{"formula": "BiNa₃S₄", "sg": "I-42m, No. 121", "xc": "HSE06", "calculated E_g^dir [eV]": 2.439, "Hill shear modulus [GPa]": 6.45, "isotropic Young's modulus in the Voigt–Reuss–Hill (VRH) scheme [GPa]": 17.65, "elastic modulus C11 [GPa]": 29.03, "elastic modulus C12 [GPa]": 19.33, "elastic modulus C13 [GPa]": 20.22}
{"formula": "AuNa₃Se₂", "sg": "R-3c, No. 167", "case": "at the lattice parameters of Na₃AuS₂", "xc": "r2SCAN", "calculated E_g^dir [eV]": 3.148}
{"formula": "Mg₂O₃Zn", "sg": "I4/mmm, No. 139", "case": "-1.2% axial strain in the [110] direction", "xc": "HLE17", "calculated E_g^dir [eV]": 4.204}
{"formula": "ordered Mg₀.₅Zn₀.₅Se", "sg": "R-3m, No. 166", "case": "(10-10)-plane biaxial strain: -1.2%", "xc": "ωB97X", "calculated E_g^dir [eV]": 5.813}
{"formula": "HfK₂O₆Te", "sg": "Fm-3m, No. 225", "case": "-2.4% axial strain in the [001] direction", "xc": "HSE06", "calculated E_g^dir [eV]": 4.534}
{"formula": "AlBNP", "sg": "Pmc2₁, No. 26", "case": "+3% biaxial strain parallel to (100), zero out-of-plane strain", "xc": "PBE0", "calculated E_g^dir [eV]": 2.514}
{"formula": "zabuyelite (dilithium carbonate)", "experimental value": "optical gap = 7.5 eV (roughly, between 7.1 and 7.6 eV by the onset's assumed shape, at 295 K, by reflection electron energy loss spectroscopy)", "xc": "CAM-B3LYP", "calculated E_g^dir [eV]": 10.71}
{"formula": "GaAl2P3", "sg": "P3m1", "xc": "DD-r²SCANH", "calculated E_g^dir [eV]": 3.173}
{"formula": "GaPt₂SbZr₂", "sg": "I-42d, No. 122", "case": "at p = 2 GPa", "xc": "AM05", "calculated E_g^dir [eV]": 1.108}
{"formula": "Ca₃Ge₂O₈Sr", "sg": "Pm, No. 6", "xc": "HSE06", "calculated E_g^dir [eV]": 4.598}
{"formula": "zinc-blende gallium monoarsenide", "case": "+6.75% shear, axes [001] and [110]", "experimental value": "unstrained GaAs (zincblende, F-43m): band gap = 1.4 eV", "xc": "PBEsol+D3", "calculated E_g^dir [eV]": 0.234}
{"formula": "YSeI", "sg": "Pmmn", "case": "on the lattice of YSI", "xc": "DD-r²SCANH", "calculated E_g^dir [eV]": 3.714}
{"formula": "GaAlN2", "sg": "C2/m", "case": "on the lattice of ScAlN2", "xc": "HSE06", "calculated E_g^dir [eV]": 3.018}
{"formula": "AcK₂S₄Sb", "sg": "P2/m, No. 10", "xc": "BLYP", "calculated E_g^dir [eV]": 1.672}
{"formula": "lithium hexafluorobismuthate", "sg": "P312, No. 149", "xc": "HSE06", "calculated E_g^dir [eV]": 5.365}
{"formula": "BrCl₃PdTl₂", "sg": "Amm2, No. 38", "case": "+1.6% axial strain along [001] at fixed cross-section", "xc": "TASK", "calculated E_g^dir [eV]": 1.917}
{"formula": "potassium chloropalladite", "sg": "P4/mmm, No. 123", "experimental value": "optical gap = 1.83 eV (single crystal, 8 K, optical absorption)", "xc": "MS-B86bl", "calculated E_g^dir [eV]": 1.991}
{"formula": "As₃CsMgZn₃", "sg": "Pmm2, No. 25", "xc": "r²SCAN0", "calculated E_g^dir [eV]": 1.981}
{"formula": "ordered Mg₀.₇₅Zn₀.₂₅O", "sg": "Pmm2, No. 25", "xc": "sX-LDA", "calculated E_g^dir [eV]": 4.302}
{"formula": "K2CdSnO4", "sg": "I-4", "xc": "QSGW", "calculated E_g^dir [eV]": 4.885}
{"formula": "Be₂S₄SeZn₃", "sg": "I-4m2, No. 119", "xc": "HSE06", "calculated E_g^dir [eV]": 3.908}
{"formula": "BaCl₃S₃Sr₂Tl₃", "sg": "Cm, No. 8", "case": "(001)-plane biaxial strain: -1%", "xc": "HSE06", "calculated E_g^dir [eV]": 3.526}
{"formula": "ordered AlAs₀.₂₅Sb₀.₇₅", "sg": "I-42m, No. 121", "xc": "PBEsol+D3", "calculated E_g^dir [eV]": 1.052}
{"formula": "Ba2La4SO7", "sg": "R3m", "xc": "HSE06", "calculated E_g^dir [eV]": 4.659}
{"formula": "Al₂GaN₄Sc", "sg": "Pm, No. 6", "case": "at p = 16 GPa", "xc": "DSH", "calculated E_g^dir [eV]": 5.256}
{"formula": "wurtzite zinc monoselenide", "case": "(10-10)-plane biaxial strain: -1.5%", "experimental value": "unstrained ZnSe (wurtzite, P63mc): band gap = 2.8 eV (300 K, direct)", "xc": "PBEsol", "calculated E_g^dir [eV]": 1.314}
{"formula": "Pb3MoO6", "sg": "R-3", "case": "on the lattice of Ca3MoO6", "xc": "LDA", "calculated E_g^dir [eV]": 1.137}
{"formula": "SSe₇TiZr₃", "sg": "P3m1, No. 156", "xc": "r²SCAN+D3(BJ)", "calculated E_g^dir [eV]": 0.427}
{"formula": "ordered Ge₂.₅Si₀.₅N₄", "sg": "F-43m, No. 216", "case": "+1.5% biaxial strain parallel to (111), zero out-of-plane strain", "xc": "HSE06", "calculated E_g^dir [eV]": 3.071}
{"formula": "ZrS3", "sg": "P21/m", "case": "-3% uniaxial strain along [010]", "experimental value": "unstrained ZrS3 (ZrSe3 type, P21/m): smallest direct gap = 2.57 eV (single crystal, E perpendicular to b, optical absorption)", "xc": "HISS+SOC", "calculated E_g^dir [eV]": 2.185}
{"formula": "Cd₂MgSeTe₂", "sg": "Cm, No. 8", "xc": "DD-r²SCANH", "calculated E_g^dir [eV]": 2.235}
{"formula": "Al₃As₅B₂", "sg": "R3m, No. 160", "xc": "PBEsol", "calculated E_g^dir [eV]": 0.451}